Simulation summary

| Formula | Symmetry | System | experiment | Theory | Remark | Result |
|---|---|---|---|---|---|---|
| rock-salt LuBi | Fm-3m | -0.8% uniaxial strain along [111] | unstrained LuBi (Fm-3m): a = 6.14 Å (polycrystal, X-ray diffraction) | GGA-PBEsol | - | lattice constant a 6.127 Å; density 11.09 g/cm³; mean distance to the nearest neighbour 3.063 Å; shortest distance from Bi to its first shell of neighbours 3.063 Å; longest distance from Bi to its first shell of neighbours 3.063 Å; mean transverse strain 0.270 % |
| WSeTe | P6<sub>3</sub>mc, #186 | (0001) plane strained biaxially by -0.75% | - | PBE+D3(BJ) | - | lattice constant a 3.362 Å; lattice constant c 13.28 Å; density 9.977 g/cm³; mean distance to the nearest neighbour 2.598 Å; shortest distance from Te to its first shell of neighbours 2.714 Å; longest distance from Te to its first shell of neighbours 2.714 Å |
| siderite (FeCO3) | R-3c | -1% biaxial strain in the (11-20) plane | unstrained FeCO3 (siderite, R-3c): a = 4.688, c = 15.375 Å, density 3.9 g/cm³ (specific gravity) | GGA-PBEsol | - | lattice constant a 4.650 Å; lattice constant c 14.74 Å; density 4.141 g/cm³; mean distance to the nearest neighbour 1.450 Å; shortest distance from C to its first shell of neighbours 1.291 Å; longest distance from C to its first shell of neighbours 1.291 Å |
| CuInO | P4<sub>3</sub>22, #95 | under 6 GPa pressure | - | r²SCAN | doubtful | lattice constant a 4.694 Å; lattice constant c 9.019 Å |
| bismuth scandium oxide (BiScO<sub>3</sub>) | R3c, #161 | under 3 GPa pressure | - | GGA-PBE | - | lattice constant a 5.743 Å; lattice constant c 14.38 Å; density 7.322 g/cm³; mean distance to the nearest neighbour 2.118 Å; mean distance from the Sc site to its 6 nearest neighbours 2.128 Å |
| TiZr<sub>2</sub>HfS<sub>8</sub> | Pmm2, #25 | - | - | GGA-PBEsol | - | lattice constant a 4.608 Å; lattice constant b 6.178 Å; lattice constant c 7.931 Å; density 4.893 g/cm³; mean distance to the nearest neighbour 2.565 Å |
| SnZn<sub>4</sub>SiO<sub>8</sub> | I-4, #82 | - | - | GGA-PBEsol | - | lattice constant a 7.149 Å; lattice constant c 6.743 Å; density 5.168 g/cm³; mean distance to the nearest neighbour 1.835 Å; shortest distance from Zn to its first shell of neighbours 1.931 Å; longest distance from Zn to its first shell of neighbours 2.001 Å |
| ordered W<sub>0.5</sub>Mo<sub>0.5</sub>O<sub>3</sub> | P4/mmm, #123 | under 4 GPa pressure | - | GGA-PBEsol | - | lattice constant a 3.779 Å; lattice constant c 7.557 Å; density 5.783 g/cm³; mean distance to the nearest neighbour 1.887 Å |
| MoSiC<sub>2</sub> | P6<sub>3</sub>mc, #186 | (0001) plane strained biaxially by -1% | - | GGA-PBEsol | - | lattice constant a 3.061 Å; lattice constant c 11.17 Å; density 5.423 g/cm³; mean distance to the nearest neighbour 1.916 Å; shortest distance from Si to its first shell of neighbours 1.858 Å; longest distance from Si to its first shell of neighbours 1.940 Å |
| In3PAsSb | Imm2 | - | - | GGA-PBE | - | lattice constant a 4.431 Å; lattice constant b 4.431 Å; lattice constant c 18.75 Å; density 5.160 g/cm³; mean distance to the nearest neighbour 2.682 Å |
| CdI2-type tin(IV) selenide | - | - | a = 3.81, c = 6.133 Å (hexagonal layered, powder X-ray diffraction), density 6.01 g/cm³ (trigonal) | PBE+D3(BJ) | - | lattice constant a 3.835 Å; lattice constant c 5.995 Å; density 6.016 g/cm³; mean distance to the nearest neighbour 2.727 Å; shortest distance from Sn to its first shell of neighbours 2.727 Å; longest distance from Sn to its first shell of neighbours 2.727 Å |
| TiSnBa<sub>2</sub>O<sub>6</sub> | Amm2, #38 | +1.5% axial strain in the [001] direction | - | GGA-PBEsol | - | lattice constant a 8.000 Å; lattice constant b 5.763 Å; lattice constant c 5.879 Å; density 6.582 g/cm³; mean distance to the nearest neighbour 2.118 Å; shortest distance from Sn to its first shell of neighbours 2.053 Å |